DFT results

r²SCAN+U run on Ag2FeO3 in C2/m finished: E_form = -0.81 eV/atom
DFT (r2SCAN) run on HoAu3 in I4/mmm, no spin finished: V/N = 19.6 Å3/atom [measured: HoAu3 (Pmmn): volume = 19.13 Å³/atom (diffraction)]